Computed values

At4 Ba4 Cl3 F1 (I-42m, #121)
functional: r2SCAN+rVV10+SOC
effective mass of electrons: 0.49 m_0

CrCoNi2 (P4/mmm)
functional: MS-PBEl
E_form: 0.06 eV per atom

Al2 Br2 S1 Te1 (P-1, #2)
functional: SCAN+rVV10
cell volume per atom: 29.6 A^3/atom

Ba1 La1 Sr8 Zn2 (I4/mmm, #139)
functional: MACE-MPA-0 (machine-learned potential)
transverse wave speed c_T in a polycrystalline solid: 1.669 km/s
elastic Debye temperature θ_D: 156.2 K

BeO (P42/mnm)
functional: M08-HX
calculated VBM–CBM gap: 12.10 eV
measured: BeO (P63mc): band gap = 10.5 eV (300 K, average over anisotropy)

Al1 La1 Pt2 Ti1 (I-4m2, #119)
functional: SCAN
remark: doubtful: it includes the strain energy of another functional's geometry
E_form: -1.27 eV per atom

Ga2AlNP2 (I-4m2)
functional: r2SCAN meta-GGA
minimum optical phonon frequency ω_min at the Γ point (imaginary modes negative): 112.2 cm⁻¹
orientation-averaged phonon thermal conductivity at 300 K: 27.51 W/m-K
κ_L perpendicular to c at 300 K: 30.31 W/m-K
lattice thermal conductivity (κ_xx + κ_yy + κ_zz)/3 at 300 K with one isotope per element: 28.21 W/m-K

As2 Ba1 N1 (C2/m, #12)
functional: GGA-PBEsol
bulk modulus B_0: 48 GPa

MgBeZn2S4 (R3m)
functional: LAK
calculated VBM–CBM gap: 3.76 eV

Au2 Sr1 Zr1 (P4/mmm, #123)
functional: vdW-DF2
cell volume per atom: 25.6 A^3/atom

Br1 Ga1 H1 (C2/m, #12)
functional: WC
cell volume per atom: 26.5 A^3/atom

Hf1 O4 Sn1 (P2/c, #13)
functional: DD-r2SCANH
calculated minimum vertical band gap: 6.505 eV

Cd1 O3 Zn2 (Immm, #71)
functional: HSE06 hybrid DFT
remark: doubtful
calculated VBM–CBM gap: 0.40 eV

NiAs-type barium oxide
functional: rigid-ion Morse (force field)
remark: without LO-TO splitting
highest phonon wavenumber at q = 0 (without LO–TO splitting): 464 cm⁻¹
measured: BaO (Fm-3m): highest zone-centre phonon = 146 cm⁻¹ (infrared TO mode)

Se3 Sn1 Te1 Zr1 (P3m1, #156)
functional: rVV10
minimum optical phonon frequency ω_min at the Γ point (imaginary modes negative): 22.84 cm⁻¹

iridium monoboride (I41md, #109)
functional: rev-vdW-DF2
cell volume per atom: 10.6 A^3/atom

Br1 Cd3 I2 P1 (Pm, #6)
functional: HISS+SOC
calculated VBM–CBM gap: 2.51 eV

In1 V2 Zn5 (C222, #21)
functional: PET-OMat-S (machine-learned potential)
remark: without LO-TO splitting
highest phonon wavenumber at q = 0 (without LO–TO splitting): 221 cm⁻¹

C2 Si1 Ti1 (P-4m2, #115)
functional: DFT-LDA
elastic Debye temperature θ_D: 597.2 K

In3AlAs2Sb2 (Cmm2)
functional: mBJ
harmonic average of the effective mass of holes over crystal directions: 0.140 m_0

Co3 Cs2 K1 Se6 (C2/m, #12)
functional: GGA-PBEsol
E_form: -0.56 eV per atom

YTaO4 (I41/amd)
functional: PET-MAD-S 1.6+D3(BJ) (machine-learned potential)
elastic tensor component C44: 37.57 GPa
ν_VRH: 0.344
polycrystalline P-wave velocity: 5.627 km/s
transverse wave speed c_T in a polycrystalline solid: 2.747 km/s
elastic Debye temperature θ_D: 376.8 K

Al3 Rh1 Ru3 Ti1 (Amm2, #38)
functional: r2SCAN meta-GGA
cell volume per atom: 13.5 A^3/atom

ordered K0.4Li0.6I (C2/m, #12), [001]–[010] shear strain: +3.6%
functional: r2SCAN meta-GGA
ΔE vs. the undeformed cell: 1.050 meV per atom
shearing stress: 0.268 GPa